{"compound": "cubic SrF2", "experimental value": "shear modulus 35 GPa (298 K, ultrasonic pulse superposition), Young's modulus 89 GPa", "method": "r2SCAN meta-GGA", "shear modulus [GPa]": 36, "Young's modulus [GPa]": 92}
{"compound": "ScTi2Al7", "space_group": "Cmmm", "method": "r2SCAN meta-GGA", "shear modulus [GPa]": 83, "Young's modulus [GPa]": 198}
{"compound": "BeNiMnO4", "space_group": "P4_122", "method": "r2SCAN+U", "shear modulus [GPa]": 120, "Young's modulus [GPa]": 302}
{"compound": "ScHfSi2", "space_group": "Amm2", "method": "r2SCAN meta-GGA", "shear modulus [GPa]": 86.5, "Young's modulus [GPa]": 213}